Relaxed structures from a DFT study of Br on F's site in YF3 (Pnma)

They can include metastable forms and reference structures, such as a clean host or a free molecule. Learned potentials proposed many of the starting structures, and made any amorphous part.

A periodic cell (BrF71Y24, charge -1, atomic moments summing to 0.8 μB), relaxed in r2SCAN with forces of up to 0.15 eV/Å left:
96
Lattice="6.3732 -6.8609 4.3766 -6.3732 -6.8609 -4.3766 6.3732 0 -8.7532" pbc="T T T"
F 2.146 -6.424 -11.475
Y 2.353 -8.569 -10.693
F 1.026 -7.361 -9.305
F 3.087 -5.314 -9.061
Y 5.525 -1.682 -9.122
Y 5.535 -8.577 -9.03
F 3.345 -8.626 -8.363
Y 0.783 -5.38 -8.316
F 5.279 -3.864 -8.277
F 5.383 -13.251 -8.224
F 5.331 -10.735 -8.223
F -1.112 -6.526 -8.161
F 5.36 -6.437 -8.215
F 3.778 -1.522 -7.963
F 8.519 -10.74 -7.175
F 8.498 -6.27 -7.168
F 2.152 -10.766 -7.083
F 2.159 -6.629 -7.098
F 8.517 -3.803 -7.136
F 0.142 -8.596 -6.958
F 6.526 -1.744 -6.978
F 6.326 -8.62 -6.928
Y 4.065 -12.038 -6.827
Y 4.039 -5.199 -6.826
Y 8.645 -8.437 -6.673
F 2.038 -4.274 -6.65
Y 2.361 -8.658 -6.275
Y 2.38 -1.71 -6.275
F 6.223 -5.051 -6.208
F 6.244 -12.012 -6.1
F -0.241 -5.242 -6.149
F 4.236 -9.901 -6.001
F -2.169 -7.286 -6.01
F 4.236 -7.313 -6.023
F 4.203 -3.076 -5.977
F 4.247 -0.371 -5.89
F 7.323 -7.145 -5.081
F 1.029 -9.866 -4.907
F -5.293 -7.28 -4.928
F 1.054 -7.302 -4.91
F 1.051 -2.956 -4.863
F 7.459 -3.014 -4.91
F 3.027 -11.986 -4.761
F -3.335 -5.148 -4.808
F 9.435 -5.12 -4.788
Y -0.849 -8.549 -4.656
Y 5.537 -1.778 -4.673
Y 5.521 -8.542 -4.647
F 3.142 -5.242 -4.642
Br 8.002 -9.76 -4.496
Y 0.857 -5.132 -4.151
Y 0.814 -12.004 -4.119
Y 7.235 -5.15 -4.132
F -3.041 -8.574 -3.992
F 3.296 -8.585 -4.016
F 3.334 -1.753 -3.975
F 5.332 -10.778 -3.857
F -1.064 -10.7 -3.864
F -1.052 -3.864 -3.9
F -1.046 -6.415 -3.827
F 5.34 -6.418 -3.848
F 5.354 -3.869 -3.833
F 8.52 -6.452 -2.756
F 2.12 -13.289 -2.739
F 2.096 -10.713 -2.732
F 2.071 -6.417 -2.701
F 2.124 -3.858 -2.73
F 0.131 -8.569 -2.588
F 0.161 -1.675 -2.628
Y 3.973 -12 -2.483
F 6.424 -8.489 -2.475
Y 4.019 -5.141 -2.47
Y -2.351 -5.114 -2.433
Y 2.335 -8.561 -1.949
Y 2.35 -1.71 -1.936
F -0.131 -12.004 -1.838
F -0.15 -5.113 -1.82
F 6.238 -5.144 -1.808
F -2.122 -9.851 -1.671
F 4.243 -9.863 -1.749
F -2.126 -7.298 -1.664
F 4.22 -7.265 -1.738
F -2.124 -2.963 -1.75
F 4.242 -2.983 -1.675
F 1.046 -9.859 -0.557
F 1.05 -2.974 -0.568
F 1.06 -7.279 -0.521
F 7.46 -7.258 -0.53
F 3.035 -5.096 -0.432
Y 5.554 -8.556 -0.337
F 3.39 -8.568 0.164
Y 0.817 -5.081 0.226
Y 0.856 -12.005 0.253
F 5.298 -6.405 0.465
Y 4.031 -5.11 1.903
F 4.25 -7.225 2.645

A periodic cell (BrF71Y24, charge +1, atomic moments summing to 0.8 μB), relaxed in r2SCAN with forces of up to 0.11 eV/Å left:
96
Lattice="6.3732 -6.8609 4.3766 -6.3732 -6.8609 -4.3766 6.3732 0 -8.7532" pbc="T T T"
F 2.12 -6.39 -11.449
Y 2.347 -8.566 -10.701
F 1.035 -7.391 -9.257
Y 5.524 -8.568 -9.033
F 3.115 -5.325 -9.038
Y 5.501 -1.694 -9.05
F 3.349 -8.582 -8.333
Y 0.726 -5.491 -8.257
F 5.275 -3.86 -8.289
F 5.343 -10.727 -8.195
F -1.171 -6.557 -8.181
F 5.394 -6.439 -8.223
F 8.492 -10.666 -7.196
F 2.16 -10.748 -7.072
F 8.506 -6.237 -7.118
F 8.525 -3.786 -7.149
F 0.164 -8.553 -6.961
F 2.161 -6.513 -6.984
F 2.103 -3.931 -7.005
F 6.507 -1.739 -6.964
F 6.506 -8.624 -6.934
Y 4.056 -12.016 -6.799
Y 4.063 -5.186 -6.839
Y 8.738 -8.332 -6.728
Y 2.358 -8.637 -6.267
F -0.167 -5.247 -6.157
F 6.245 -5.098 -6.209
Y 2.411 -1.689 -6.192
F 6.249 -12.038 -6.075
F 4.27 -9.872 -5.984
F -2.175 -7.277 -6.007
F 4.281 -7.315 -6.046
F 4.242 -3.063 -6.013
F 4.288 -0.441 -5.998
F 7.438 -7.259 -5.004
F 1.034 -9.86 -4.902
F -5.332 -7.288 -4.909
F 1.043 -7.309 -4.861
F 1.057 -3.018 -4.906
F 7.464 -3.032 -4.915
Br 7.862 -9.997 -4.844
F -3.348 -5.127 -4.77
F 9.444 -5.112 -4.782
F 3.041 -12.009 -4.745
F 3.049 -5.175 -4.743
Y 5.536 -1.821 -4.659
Y -0.854 -8.546 -4.648
Y 5.465 -8.509 -4.588
Y 0.817 -12.001 -4.124
Y 0.83 -5.157 -4.071
Y 7.262 -5.162 -4.126
F -3.061 -8.564 -3.999
F 3.287 -8.564 -4.023
F 3.306 -1.745 -4.005
F -1.057 -10.688 -3.858
F 5.34 -6.406 -3.878
F -1.07 -3.853 -3.86
F 5.352 -10.8 -3.821
F 9.81 -8.569 -3.798
F -1.085 -6.407 -3.829
F 11.696 -6.419 -3.839
F 5.353 -3.888 -3.839
F 2.101 -13.285 -2.718
F 2.105 -10.712 -2.725
F 2.109 -6.42 -2.672
F 8.546 -6.442 -2.718
F 2.124 -3.861 -2.708
F 6.571 -8.564 -2.583
F 0.127 -1.69 -2.61
Y 3.965 -12.003 -2.452
F 0.126 -8.528 -2.543
Y 4.03 -5.133 -2.463
Y -2.359 -5.13 -2.426
Y 2.337 -8.569 -1.967
Y 2.337 -1.708 -1.924
F -0.141 -11.992 -1.821
F 4.282 -7.3 -1.762
F 6.238 -5.16 -1.806
F -0.148 -5.145 -1.815
F 4.262 -9.855 -1.739
F -2.124 -9.83 -1.656
F -2.138 -7.293 -1.666
F 4.248 -2.972 -1.686
F -2.21 -2.896 -1.732
F 1.019 -2.964 -0.56
F 1.052 -9.842 -0.542
F 7.442 -7.28 -0.525
F 1.144 -7.335 -0.403
F 3.05 -5.115 -0.421
Y 5.589 -8.577 -0.34
Y 0.83 -12.017 0.233
F 3.388 -8.556 0.181
Y 0.832 -5.064 0.223
F 5.292 -6.419 0.502
Y 4.051 -5.057 1.912
F 4.184 -7.23 2.695

A periodic cell (BrF71Y24, charge +3, atomic moments summing to 0.9 μB), relaxed in r2SCAN with forces of up to 0.23 eV/Å left:
96
Lattice="6.3732 -6.8609 4.3766 -6.3732 -6.8609 -4.3766 6.3732 0 -8.7532" pbc="T T T"
F 2.125 -6.356 -11.408
Y 2.358 -8.538 -10.625
F 0.879 -7.32 -9.275
Br 1.091 -4.326 -9.161
F 3.331 -5.017 -9.085
Y 5.603 -1.706 -9.058
Y 5.56 -8.582 -8.982
F 3.362 -8.74 -8.364
F -1.371 -6.425 -8.362
F 5.333 -10.751 -8.275
F 5.429 -13.269 -8.153
F 5.417 -6.461 -8.188
F 5.412 -3.826 -8.21
F 1.822 -3.982 -7.366
F 2.488 -6.688 -7.313
Y 0.424 -6.395 -7.257
F 2.126 -10.753 -7.088
F 8.555 -10.657 -7.059
F 0.199 -8.55 -7.144
F 8.547 -3.801 -7.08
F 8.534 -6.36 -7.037
F 6.501 -1.753 -6.958
Y 3.996 -12.028 -6.906
Y 4.119 -5.191 -6.874
F 6.592 -8.764 -6.751
Y 8.818 -8.455 -6.342
F 6.365 -11.752 -6.227
Y 2.489 -8.757 -6.231
F 6.256 -5.139 -6.175
F 4.048 -3.053 -6.185
F 4.214 -0.472 -6.182
F -1.956 -7.187 -6.06
F 4.323 -9.933 -6.025
F 4.331 -7.345 -6.038
F -0.425 -4.968 -5.937
F 0.952 -7.159 -5.196
F 2.744 -5.153 -5.108
F 1.043 -2.974 -4.957
F 0.969 -9.765 -4.936
F 7.411 -7.359 -4.87
F -5.271 -7.261 -4.921
F 7.403 -3.03 -4.924
Y 5.44 -1.862 -4.871
F 2.972 -11.894 -4.809
F -3.301 -5.105 -4.777
F 9.436 -5.137 -4.725
Y 5.482 -8.49 -4.591
Y -0.905 -8.551 -4.477
Y 0.795 -11.973 -4.131
F 9.527 -8.682 -4.079
Y 7.189 -5.143 -4.124
F 3.306 -1.701 -4.079
F 3.27 -8.576 -4.031
F -3.069 -8.476 -3.979
F -1.075 -10.712 -3.864
F 5.259 -6.374 -3.859
Y 0.833 -5.013 -3.946
F 5.213 -3.886 -3.937
F 5.338 -10.644 -3.826
F -0.987 -6.402 -3.756
F -1.066 -3.778 -3.789
F 2.194 -6.385 -2.789
F 2.136 -13.243 -2.735
F 2.028 -10.624 -2.731
F 8.478 -6.412 -2.736
F 2.26 -3.805 -2.749
F 6.525 -8.563 -2.624
F 0.209 -1.678 -2.594
Y 3.85 -11.846 -2.521
F 0.175 -8.506 -2.526
Y -2.312 -5.116 -2.462
Y 4.084 -5.096 -2.343
Y 2.354 -8.49 -1.876
Y 8.653 -8.509 -1.939
Y 2.418 -1.645 -1.941
F -0.107 -11.974 -1.832
F -0.078 -5.08 -1.782
F 6.268 -5.088 -1.846
F -2.069 -9.784 -1.717
F 4.194 -9.783 -1.674
F 4.277 -7.26 -1.675
F -2.08 -2.92 -1.682
F 4.314 -2.901 -1.651
F -2.135 -7.259 -1.593
F 7.397 -7.245 -0.552
F 1.126 -2.956 -0.569
F 1.095 -9.806 -0.485
F 1.104 -7.252 -0.48
F 3.064 -5.112 -0.364
Y 5.536 -8.535 -0.245
Y 0.898 -11.978 0.184
Y 0.893 -5.085 0.287
F 3.352 -8.492 0.387
F 5.295 -6.389 0.527
Y 4.053 -5.08 1.96
F 4.301 -7.219 2.778

A periodic cell (BrF71Y24, charge +6), relaxed in r2SCAN with forces of up to 0.17 eV/Å left:
96
Lattice="6.3732 -6.8609 4.3766 -6.3732 -6.8609 -4.3766 6.3732 0 -8.7532" pbc="T T T"
F 2.078 -6.326 -11.505
Y 2.269 -8.558 -10.799
F 0.971 -7.38 -9.353
F 2.766 -5.142 -9.348
Y 5.331 -8.49 -8.983
Br 3.007 -3.286 -9.032
F 3.244 -8.461 -8.293
F 5.333 -13.161 -8.208
F 5.314 -10.634 -8.173
F -1.241 -6.56 -8.227
Y 0.645 -5.592 -8.241
F 3.59 -1.748 -8.175
F 5.269 -6.289 -8.069
F 4.429 -3.961 -8.14
F 2.002 -3.608 -7.53
Y 8.329 -8.255 -7.191
F 6.408 -1.762 -7.086
F 2.217 -10.741 -6.996
F 0.155 -8.495 -7.03
F 2.362 -6.145 -6.972
F 6.236 -8.472 -6.871
F 8.694 -10.49 -6.827
F 8.214 -6.155 -6.788
Y 4.121 -11.949 -6.689
F 6.321 -4.564 -6.459
Y 2.296 -8.628 -6.273
F 6.37 -11.905 -6.097
Y 4.384 -5.386 -6.135
F -0.157 -5.214 -6.147
F 4.329 -0.456 -6.052
F -2.158 -7.226 -5.978
Y 2.386 -1.517 -6
F 4.255 -9.894 -5.881
F 3.964 -3.114 -5.925
F 4.111 -7.475 -5.799
F 7.84 -8.889 -4.973
F 0.945 -9.896 -4.921
F 1.08 -7.285 -4.887
F -5.178 -7.135 -4.9
F 1.137 -3.067 -4.949
F 7.496 -2.961 -4.884
F 3.02 -11.975 -4.676
F 9.516 -5.099 -4.733
F -3.354 -4.961 -4.727
Y 5.511 -1.863 -4.694
Y -0.844 -8.574 -4.649
F 5.989 -6.567 -4.6
F 3.097 -5.323 -4.388
Y 5.247 -8.669 -4.261
Y 0.762 -11.984 -4.059
F -3.065 -8.536 -4.054
Y 7.416 -5.009 -4.057
F 3.063 -8.739 -4.009
Y 0.863 -5.15 -4.017
F 5.304 -4.094 -4.013
F 5.557 -10.826 -3.878
F -0.984 -6.456 -3.891
F -1.064 -3.79 -3.881
F 3.331 -1.69 -3.944
F -1.138 -10.722 -3.848
F 8.6 -6.482 -2.808
F 2.102 -13.28 -2.714
Y -2.322 -5.288 -2.74
F 1.976 -10.741 -2.563
F 2.095 -3.85 -2.559
F 0.131 -1.585 -2.625
Y 3.934 -12.014 -2.467
F 6.689 -8.556 -2.545
F 2.019 -6.411 -2.48
F 0.046 -8.564 -2.447
F 4.438 -7.335 -2.262
Y 4.013 -5.107 -2.254
F 4.32 -9.798 -1.95
Y 2.229 -8.568 -2.011
F 6.257 -5.213 -1.912
Y 2.399 -1.675 -1.907
F -0.241 -12.089 -1.751
F -0.274 -5.147 -1.778
F 4.315 -2.958 -1.738
F -2.222 -9.793 -1.626
F -2.249 -7.212 -1.646
F -1.915 -3.083 -1.516
F 7.389 -7.222 -0.461
F 0.811 -2.909 -0.544
Y -0.674 -1.284 -0.507
Y 5.597 -8.569 -0.407
F 1.034 -7.275 -0.277
F 2.987 -5.298 -0.278
F 1.136 -9.681 -0.22
F 3.42 -8.42 -0.02
Y 0.802 -5.015 0.208
Y 0.798 -11.874 0.3
F 5.21 -6.433 0.431
F 2.192 -3.747 1.488
Y 3.968 -5.075 1.949
F 3.909 -7.461 2.603

A periodic cell (BrF71Y24, charge +5, atomic moments summing to 0.9 μB), relaxed in r2SCAN with forces of up to 0.32 eV/Å left:
96
Lattice="6.3732 -6.8609 4.3766 -6.3732 -6.8609 -4.3766 6.3732 0 -8.7532" pbc="T T T"
F 2.06 -6.378 -11.477
Y 2.3 -8.574 -10.75
F 1.003 -7.371 -9.285
F 2.867 -5.166 -9.312
Y 5.716 -1.425 -9.186
Y 5.376 -8.505 -9.027
Br 3.104 -3.356 -8.866
F 3.26 -8.494 -8.331
Y 0.639 -5.524 -8.281
F 5.327 -13.208 -8.246
F 5.307 -10.657 -8.181
F -1.239 -6.55 -8.235
F 5.244 -6.261 -8.122
F 5.214 -3.689 -8.12
F 1.836 -3.585 -7.495
F 8.531 -3.779 -7.185
Y 8.348 -8.381 -7.101
F 2.174 -10.717 -7.02
F 8.577 -10.627 -6.95
F 0.145 -8.513 -7.018
F 2.346 -6.125 -7.006
F 6.454 -1.717 -6.999
F 6.206 -8.469 -6.898
F 8.382 -6.245 -6.949
Y 4.071 -11.969 -6.764
Y 2.312 -8.599 -6.284
Y 4.38 -5.334 -6.218
F -0.165 -5.224 -6.177
F 6.479 -4.948 -6.218
F 6.286 -11.95 -6.082
F 4.272 -0.448 -6.063
F -2.154 -7.237 -6.004
F 3.938 -3.11 -6.044
Y 2.313 -1.526 -6.05
F 4.218 -9.91 -5.936
F 4.162 -7.445 -5.934
F 7.691 -8.7 -4.962
F 1.087 -3.047 -4.961
F 1 -9.859 -4.897
F 1.086 -7.278 -4.909
F -5.211 -7.16 -4.91
F 7.445 -2.963 -4.883
F -3.358 -5.048 -4.754
F 3.009 -11.991 -4.716
Y -0.84 -8.58 -4.656
F 9.448 -5.125 -4.73
Y 5.499 -1.808 -4.705
Y 5.407 -8.678 -4.5
F 3.068 -5.294 -4.484
F 5.657 -6.462 -4.27
Y 0.758 -11.96 -4.051
F 3.217 -8.632 -4.001
F -3.043 -8.529 -4.022
Y 0.84 -5.146 -4.036
Y 7.322 -5.007 -4.032
F 5.244 -3.975 -4.027
F 3.302 -1.698 -3.995
F 5.489 -10.797 -3.871
F -0.998 -6.458 -3.902
F -1.08 -3.811 -3.865
F -1.123 -10.704 -3.843
F 9.905 -8.53 -3.815
F 8.528 -6.465 -2.797
F 2.098 -13.271 -2.718
Y -2.36 -5.286 -2.739
F 2.013 -10.712 -2.614
F 2.102 -3.835 -2.646
F 0.121 -1.644 -2.587
Y 3.929 -11.989 -2.482
F 0.08 -8.547 -2.467
F 6.56 -8.505 -2.528
F 2.007 -6.402 -2.536
Y 4.001 -5.118 -2.333
Y 2.292 -8.554 -2.004
F 4.327 -7.29 -1.943
F 6.232 -5.137 -1.889
Y 2.397 -1.675 -1.912
F -0.199 -12.007 -1.758
F 4.277 -9.841 -1.833
F -0.257 -5.141 -1.798
F -2.218 -7.228 -1.663
F 4.293 -2.962 -1.73
F -2.194 -9.82 -1.632
F -2.028 -3.137 -1.54
F 7.37 -7.212 -0.454
F 0.995 -2.911 -0.537
Y 5.554 -8.554 -0.384
F 1.106 -9.698 -0.272
F 1.056 -7.304 -0.266
F 3.006 -5.189 -0.343
F 3.402 -8.517 0.073
Y 0.816 -5.04 0.217
Y 0.8 -11.9 0.307
F 5.226 -6.419 0.501
Y 3.991 -5.111 1.956
F 4.001 -7.495 2.638

A periodic cell (BrF71Y24, charge +4), relaxed in r2SCAN with forces of up to 0.29 eV/Å left:
96
Lattice="6.3732 -6.8609 4.3766 -6.3732 -6.8609 -4.3766 6.3732 0 -8.7532" pbc="T T T"
F 2.282 -6.367 -11.399
Y 2.161 -8.604 -10.873
F 4.265 -6.963 -10.021
F 0.858 -7.21 -9.468
F 4.13 -4.717 -9.091
Y 5.518 -1.538 -9.103
Y 5.687 -8.63 -8.997
Y 0.506 -5.096 -8.453
F 3.195 -8.271 -8.387
Br 3.217 -6.257 -8.448
F 5.324 -10.692 -8.266
F 5.353 -13.232 -8.183
F -1.201 -6.427 -8.208
F 5.664 -6.4 -7.889
F 2.563 -4.592 -7.377
F 1.767 -6.732 -7.193
F 8.605 -3.825 -7.217
F 2.163 -10.681 -7.056
F 8.567 -6.39 -7.1
F 6.367 -1.867 -7.002
F 8.514 -10.703 -6.944
F 0.088 -8.656 -6.903
F 6.538 -8.66 -6.86
Y 4.043 -11.977 -6.804
Y 8.747 -8.506 -6.291
Y 2.366 -1.618 -6.317
F 6.218 -11.895 -6.178
F -0.15 -5.118 -6.234
F 6.603 -4.853 -6.226
F 4.179 -2.994 -6.166
F 4.264 -9.809 -6.096
Y 2.281 -8.705 -6.081
F -2.169 -7.275 -6.015
F 4.085 -7.319 -6.045
Y 4.526 -5.154 -6.047
F 4.264 -0.416 -6.037
F 1.164 -3.071 -5.092
F 7.432 -7.244 -4.91
F 2.991 -11.968 -4.771
F 0.984 -9.879 -4.802
F -5.259 -7.298 -4.786
F 1.024 -7.289 -4.844
F 7.478 -2.89 -4.847
F 7.467 -9.886 -4.702
Y 5.561 -8.578 -4.654
F -3.33 -5.052 -4.724
F 9.47 -5.052 -4.726
Y -0.887 -8.572 -4.631
F 2.976 -5.145 -4.598
Y 5.491 -1.692 -4.601
Y 0.811 -12.016 -4.067
F 5.289 -6.306 -4.125
Y 0.828 -5.153 -4.051
Y 7.34 -5.087 -4.051
F 5.257 -3.931 -4.085
F -3.087 -8.577 -4.038
F 3.328 -8.583 -3.993
F 9.712 -8.602 -4.023
F 3.303 -1.742 -4.017
F 5.157 -10.679 -3.877
F -0.946 -3.79 -3.941
F -1.089 -10.683 -3.804
F -1.115 -6.429 -3.817
F 2.091 -13.283 -2.679
F 2.099 -10.707 -2.684
F 8.558 -6.392 -2.728
Y -2.279 -4.931 -2.672
F 6.536 -8.515 -2.613
F 2.132 -6.417 -2.632
F 2.079 -3.856 -2.617
F 0.181 -1.633 -2.59
F 0.082 -8.541 -2.477
Y 3.93 -11.989 -2.418
Y 4.037 -5.133 -2.399
Y 2.396 -8.577 -1.911
F -0.128 -5.155 -1.855
F 6.254 -5.119 -1.905
Y 2.338 -1.707 -1.934
F -0.124 -11.983 -1.75
F 4.322 -7.281 -1.765
F -2.034 -2.853 -1.758
F 4.259 -9.844 -1.664
F 4.256 -2.994 -1.716
F -2.231 -9.618 -1.598
F 1.141 -9.866 -0.458
F 1.132 -7.345 -0.495
F 7.455 -7.267 -0.548
F 0.781 -3.05 -0.463
F 3.154 -5.167 -0.388
Y 5.58 -8.518 -0.322
Y 1.026 -5.2 0.144
Y 0.855 -11.977 0.319
F 3.385 -8.556 0.378
F 5.318 -6.398 0.52
Y 4.07 -5.07 1.973
F 4.228 -7.181 2.74

A periodic cell (BrF71Y24, charge -2), relaxed in r2SCAN with forces of up to 0.16 eV/Å left:
96
Lattice="6.3732 -6.8609 4.3766 -6.3732 -6.8609 -4.3766 6.3732 0 -8.7532" pbc="T T T"
F 2.116 -6.48 -11.582
Y 2.336 -8.568 -10.694
F 1.034 -7.292 -9.263
Br 3.283 -5.114 -9.273
Y 5.522 -8.584 -9.052
Y 5.521 -1.699 -9.039
Y 0.753 -5.147 -8.427
F 3.332 -8.59 -8.346
F 5.23 -10.711 -8.218
F -1.088 -6.464 -8.184
F 5.459 -6.491 -8.093
F 5.474 -3.796 -8.08
F 8.518 -10.679 -7.216
F 8.452 -6.431 -7.153
F 8.455 -3.858 -7.153
F 2.121 -10.696 -7.147
F 0.148 -8.63 -6.961
F 6.498 -8.647 -6.953
F 2.172 -6.457 -7.032
F 2.157 -3.838 -7.011
F 6.493 -1.64 -6.936
Y 3.959 -12.007 -6.834
Y 4.098 -5.146 -6.672
Y -2.182 -5.152 -6.569
Y 2.364 -8.575 -6.296
Y 8.715 -8.589 -6.32
F 0.103 -5.148 -6.339
Y 2.356 -1.72 -6.288
F 6.176 -12.004 -6.173
F 6.254 -5.151 -6.08
F 4.222 -9.877 -6.013
F -2.095 -7.363 -5.953
F 4.264 -7.326 -6.005
F 4.262 -2.97 -6.005
F 4.219 -0.418 -6.011
F 2.903 -12.009 -4.936
F 1.094 -9.914 -4.924
F 7.399 -9.863 -4.896
F 1.068 -7.354 -4.944
F -5.372 -7.272 -4.898
F 7.412 -7.304 -4.929
F 7.411 -2.993 -4.928
F 1.053 -2.943 -4.927
F 9.358 -5.139 -4.792
Y -0.793 -8.695 -4.662
F 3.062 -5.147 -4.713
Y 5.539 -8.598 -4.639
Y 5.538 -1.699 -4.642
Y 0.714 -5.149 -4.167
Y 7.188 -5.149 -4.071
Y 0.893 -12.011 -4.028
F -3.066 -8.634 -4.012
F 3.343 -8.568 -3.976
F 9.702 -8.565 -3.959
F 3.337 -1.733 -3.98
F -1.065 -10.77 -3.863
F 5.304 -6.435 -3.852
F 5.303 -3.863 -3.853
F 5.282 -10.697 -3.807
F 11.607 -6.434 -3.836
F -0.839 -6.828 -3.574
F -0.886 -3.505 -3.592
Y -2.281 -5.194 -3.143
F 8.493 -6.457 -2.77
F 2.223 -13.305 -2.736
F 2.222 -10.721 -2.73
F 2.103 -6.456 -2.734
F 2.1 -3.845 -2.726
F 0.206 -8.812 -2.584
F 6.52 -8.537 -2.585
F 0.206 -1.503 -2.589
Y 3.964 -5.151 -2.499
Y 2.353 -8.606 -1.922
F -0.155 -5.149 -1.863
Y 2.351 -1.693 -1.921
F -0.183 -12.002 -1.783
F 6.221 -5.146 -1.805
F -2.182 -9.929 -1.658
F -2.136 -7.461 -1.698
F 4.229 -7.261 -1.678
F 4.224 -3.04 -1.677
F -2.111 -2.784 -1.702
F 4.274 -9.804 -1.57
F 1.028 -7.32 -0.601
F 1.032 -2.967 -0.593
F 2.7 -12.023 -0.534
F 1.006 -9.876 -0.514
F 7.453 -7.245 -0.55
F 3.033 -5.149 -0.416
Y 5.566 -8.474 -0.267
Y 0.817 -5.146 0.151
Y 0.707 -12 0.338
F 3.297 -8.502 0.359
F 5.307 -6.39 0.523
Y 3.963 -5.145 1.888
F 4.184 -7.203 2.734

A periodic cell (BrF71Y24, charge -2, atomic moments summing to 1.6 μB), relaxed in r2SCAN with forces of up to 0.16 eV/Å left:
96
Lattice="6.3732 -6.8609 4.3766 -6.3732 -6.8609 -4.3766 6.3732 0 -8.7532" pbc="T T T"
F 2.099 -6.528 -11.589
Y 2.358 -8.555 -10.692
Br 3.217 -5.138 -9.285
F 1.015 -7.288 -9.243
Y 5.529 -8.582 -9.044
Y 5.527 -1.71 -9.04
F 3.333 -8.563 -8.352
Y 0.722 -5.148 -8.361
F 5.25 -10.712 -8.199
F -1.117 -6.455 -8.181
F 5.439 -6.484 -8.097
F 5.443 -3.809 -8.093
F 8.478 -10.631 -7.212
F 2.138 -10.699 -7.141
F 8.473 -6.435 -7.128
F 8.474 -3.858 -7.128
F 0.145 -8.612 -6.957
F 2.14 -6.436 -6.997
F 2.136 -3.86 -6.992
F 6.502 -8.627 -6.939
F 6.501 -1.667 -6.934
Y 3.978 -12.008 -6.823
Y 4.091 -5.148 -6.679
Y -2.296 -5.149 -6.643
Y 2.367 -8.568 -6.287
Y 8.731 -8.601 -6.317
Y 2.365 -1.728 -6.285
F -0.017 -5.151 -6.241
F 6.175 -12.006 -6.134
F 6.267 -5.149 -6.1
F 4.229 -9.87 -6.013
F -2.129 -7.349 -5.986
F 4.264 -7.321 -6.009
F 4.262 -2.977 -6.009
F 4.227 -0.426 -6.014
F 2.934 -12.009 -4.901
F 1.098 -9.931 -4.943
F 7.386 -9.868 -4.868
F 1.093 -7.382 -4.916
F -5.38 -7.282 -4.923
F 7.438 -7.309 -4.922
F 7.437 -2.987 -4.923
F 1.086 -2.916 -4.913
F 9.385 -5.145 -4.784
Y -0.794 -8.715 -4.706
F 3.178 -5.149 -4.682
Y 5.547 -8.59 -4.648
Y 5.546 -1.706 -4.649
Y 0.872 -12.009 -4.053
Y 7.216 -5.148 -4.083
F -3.067 -8.669 -4.03
F 3.351 -8.57 -3.976
F 9.706 -8.593 -3.971
Y 0.659 -5.147 -4.046
F 3.348 -1.727 -3.978
F -1.061 -10.768 -3.861
F 5.351 -6.441 -3.851
F 5.35 -3.856 -3.852
F 5.256 -10.702 -3.802
F -0.93 -6.822 -3.755
F 11.624 -6.441 -3.821
F -0.943 -3.482 -3.756
Y -2.217 -5.157 -3.088
F 8.511 -6.455 -2.764
F 2.183 -13.305 -2.745
F 2.183 -10.715 -2.744
F 2.106 -6.443 -2.715
F 2.106 -3.852 -2.714
F 0.202 -8.75 -2.612
F 6.518 -8.547 -2.58
F 0.201 -1.549 -2.614
Y 3.978 -5.148 -2.515
Y 2.341 -8.588 -1.924
Y 2.34 -1.708 -1.924
F -0.181 -12.006 -1.778
F -0.144 -5.146 -1.79
F 6.227 -5.147 -1.804
F -2.084 -7.461 -1.728
F 4.232 -7.255 -1.706
F 4.231 -3.042 -1.706
F -2.08 -2.822 -1.727
F -2.165 -9.929 -1.643
F 4.243 -9.809 -1.607
F 1.03 -7.312 -0.579
F 7.465 -7.227 -0.567
F 1.031 -2.98 -0.576
F 2.698 -12.008 -0.521
F 0.996 -9.87 -0.543
F 3.038 -5.147 -0.407
Y 5.575 -8.445 -0.324
Y 0.828 -5.147 0.212
F 3.303 -8.483 0.346
Y 0.728 -12.006 0.356
F 5.31 -6.389 0.519
Y 3.981 -5.147 1.9
F 4.205 -7.221 2.739
